Computed values

Q: What does GGA-PBE give for In₃Ga₂P₃SbAs [Pm, #6]?
A: The calculated VBM–CBM gap is 0.0 eV.

Q: What does PBE0@PBE give for a (10-10)-oriented surface of wurtzite GaP (13.5 Å slab)?
A: The calculated VBM–CBM gap is 2.8 eV.
Measurements on GaP (wurtzite, P63mc) find a band gap of 2.13 eV (nanostructure, 4 K).

Task: estimate the PBE+D3 result for BaSeS3 [P21/m].
Answer: calculated VBM–CBM gap 0.8 eV

Q: What does r²SCAN give for a (100)-oriented surface of AlGa₂N₃ [Imm2, #44] (6.3 Å slab)?
A: The calculated VBM–CBM gap is 2.3 eV.
In the lab, AlGa2N3 (alloy, P63mc) shows a band gap of 4.09 eV (film, photoluminescence peak).

Q: What does r²SCAN give for a two-dimensional crystal of Mo₃Se₅Te [Cm, #8] (1-layer)?
A: The calculated VBM–CBM gap is 1.5 eV.

Task: estimate the GGA-PBE result for a (100)-oriented surface of PtNi₃ [C2/m, #12] (12.7 Å slab).
Answer: calculated VBM–CBM gap 0.0 eV

Q: What does PBE+D3 give for 2H-SiC?
A: The calculated VBM–CBM gap is 2.4 eV.
Measurements on it find a band gap of 3.3 eV (2H, 298 K, indirect, approximate).

Task: estimate the r²SCAN result for half-Heusler ScAuSn [F-43m, #216].
Answer: calculated VBM–CBM gap 0.2 eV

Q: What does SCAN give for Al₂GaP₂As [P3m1, #156]?
A: The calculated VBM–CBM gap is 1.8 eV.

Q: What does r²SCAN+rVV10 give for TaWMo₂Si₈ [Cmm2, #35]?
A: The calculated VBM–CBM gap is 0.0 eV.

Q: What does PBE+D3(BJ) give for a (11-20)-oriented surface of InAlPAs [R3m, #160] (8.1 Å slab)?
A: The calculated VBM–CBM gap is 1.3 eV.

Q: What does HSE06@PBE give for a (001)-oriented surface of rutile GeO₂ [P4₂/mnm, #136] (5.8 Å slab)?
A: The calculated VBM–CBM gap is 4.0 eV.
Experimentally, bulk GeO2 (rutile, P42/mnm) has a band gap of 4.68 eV (10 K, optical absorption).

Q: What does HSE give for a (100)-oriented surface of Cd₃SSeTe [Imm2, #44] (8.9 Å slab)?
A: The calculated VBM–CBM gap is 2.0 eV.

Q: What does GW (G0W0@PBE) give for ilmenite-type MgGeO3 [R-3]?
A: The calculated VBM–CBM gap is 5.8 eV.
Experimentally, MgGeO3 (Pbca) has an optical gap of 5.68 eV (polycrystal, 295 K, diffuse reflectance).

Task: estimate the r²SCAN result for the (110) surface of Mg2Si [Fm-3m] (9.0 Å film).
Answer: calculated VBM–CBM gap 0.8 eV
In experiments on bulk Mg2Si (Fm-3m), the band gap is 0.77 eV (extrapolated to 0 K).

Q: What does revPBE give for AuYS₂ [P3m1, #156] (remark: doubtful: the gap is so narrow that the bands may be crossed or inverted)?
A: The calculated VBM–CBM gap is 0.1 eV.

Task: estimate the PBE+D3(BJ) result for the (100) surface of BaLa2Cl8 [C2/m] (4.2 Å film).
Answer: calculated VBM–CBM gap 3.8 eV

Task: estimate the WC result for MgFeF₄ [Cmmm, #65].
Answer: calculated VBM–CBM gap 0.0 eV

Q: What does r²SCAN give for a film, in (110) orientation, of SiO₂ (≈12 Å thick, O → S substitution at the outermost O sites)?
A: The calculated VBM–CBM gap is 3.6 eV.

Q: What does HSE give for Sc₂BiSbSe₄Te₂ [Cm, #8]?
A: The calculated VBM–CBM gap is 0.9 eV.

Task: estimate the TPSS result for SnGeSi4 [C2221].
Answer: calculated VBM–CBM gap 0.5 eV

Q: What does PBE0@PBE give for a (110)-oriented surface of C-type Lu₂Si₂O₇ (15.9 Å slab)?
A: The calculated VBM–CBM gap is 6.7 eV.
Experimentally, bulk Lu2Si2O7 (C2/m) has an optical gap of 7.15 eV (10 K, exciton peak in synchrotron VUV luminescence excitation).

Q: What does optB88-vdW give for a (010)-oriented surface of Al₂O₃ [Pbcn, #60] (4.8 Å slab)?
A: The calculated VBM–CBM gap is 2.4 eV.
Experiment gives bulk Al2O3 (phase not stated) a band gap of 8.8 eV (approximate).

Task: estimate the PBE0+D4 result for a (100)-oriented surface of Mg₃Zn₂HgO₆ [C2, #5] (9.8 Å slab).
Answer: calculated VBM–CBM gap 3.5 eV

Q: What does GGA-PBE give for a (100)-oriented surface of SiGe [Pmma, #51] (hydrogen-terminated film, 4.0 Å thick)?
A: The calculated VBM–CBM gap is 2.1 eV.
Experimentally, Si0.5Ge0.5 (alloy, amorphous) has an optical gap of 1.45 eV (film, hydrogenated a-Si,Ge:H, about 50 at.% Ge, glow discharge, Tauc plot).

Q: What does rev-vdW-DF2 give for a two-dimensional crystal of tungstenite (WS₂) [P6₃/mmc, #194] (4-layer stack)?
A: The calculated VBM–CBM gap is 1.1 eV.
When WS2 (monolayer, P63/mmc) is measured, the optical gap is 2.0 eV (monolayer, film, photoluminescence).

Q: What does DFT-LDA give for HfWCN [P31m, #157]?
A: The calculated VBM–CBM gap is 0.0 eV.

Q: What does GGA-PBEsol give for the (110) surface of LaMgSi [I41md] (7.7 Å film)?
A: The calculated VBM–CBM gap is 0.0 eV.

Q: What does RPBE give for the (111) surface of Ru [Fm-3m] (6.5 Å film)?
A: The calculated VBM–CBM gap is 0.0 eV.
In the lab, bulk Ru (hexagonal, P63/mmc) shows a band gap of 0 eV (a metal, no gap).

Q: What does r²SCAN give for LiCu [P4/mmm, #123]?
A: The calculated VBM–CBM gap is 0.0 eV.

Q: What does HSE06@PBE give for a (100)-oriented surface of GaAl₄As₅ [Imm2, #44] (8.0 Å slab)?
A: The calculated VBM–CBM gap is 1.8 eV.

Q: What does DFT-LDA give for Ag₂In [R3m, #160]?
A: The calculated VBM–CBM gap is 0.0 eV.